Computed values

| crystal | space group | case | method | remark | result | experimental value |
|---|---|---|---|---|---|---|
| Li2PbGeS4 | I-42m | Al substituting for Ge, 1 in 4 | mBJ | - | calculated widest gap near the Fermi level 2.974 eV; calculated gap between filled and empty levels 0.000 eV | undoped Li2PbGeS4 (I-42m): band gap 2.41 eV |
| cassiterite (SnO2) | - | (100)-oriented surface, t_film = 7.2 Å | revPBE | - | electron affinity 6.01 eV | SnO2 (P42/mnm): electron affinity 4.5 eV |
| HfTiCO | R3m | Sn substituting for Ti, 1 in 7 | PBEsol | - | substitution energy 4.56 eV | - |
| AgGaO2(11-20) surface | P3m1, #156 | t_film = 4.7 Å | PBE | - | calculated smallest direct gap 1.258 eV | bulk AgGaO2 (β, cristobalite structure, Pna21): band gap 2.18 eV |
| PtSeTe | P3m1 | - | PET-OMat-S (machine-learned potential) | - | volume 23.5 Å³/atom | - |
| face-centered cubic Rh(311) surface | - | t_film = 3.4 Å | PBE | - | density of states within about 0.2 eV of the Fermi level 1.966 states/eV per atom | - |
| InAs | - | (110)-cut slab, ≈9 Å thick, As → N substitution at the outermost As sites | HSE06@PBE | doubtful: the k-mesh, or the interpolation on it, may be too coarse | electron affinity 5.16 eV | - |
| MnCoNi2(110) surface | Pmmm, #47 | t_film = 6.1 Å | PBEsol | not the ground state | mean distance to the nearest neighbour 2.410 Å; distance between the film's outermost nuclei 4.502 Å; shortest distance between two atoms 2.388 Å | - |
| TaNbC2 | P-6m2 | (11-20) surface, 11.0 Å film | r²SCAN | - | work function 3.87 eV | - |
| Li3PSe4 | I-42m, #121 | - | HSE06 | - | calculated smallest direct gap 2.909 eV | - |
| TiMoN2 | C2/m, #12 | - | r²SCAN | - | density of states within about 0.4 eV of the Fermi level 0.347 states/eV per atom | - |
| NbZrCN(110) surface | P4/mmm, #123 | t_film = 6.7 Å | PBEsol | - | surface energy 1.70 J/m2 | - |
| ScAgBr4 | P2/m | sheet, 1 layer | PBE+D3(BJ) | - | electron affinity 4.61 eV | - |
| zinc-blende HgTe(110) surface | - | t_film = 6.9 Å | PBE | - | ionization energy 4.84 eV | HgTe (F-43m): ionisation energy 5.5 eV (photoelectric threshold) |
| WTe2 | - | 2D sheet | RPBE | - | calculated band gap 1.25 eV | - |
| TaSnS3Se | Pm, #6 | 2D sheet, layer number N = 1 | LDA+SOC | doubtful | work function 5.62 eV | - |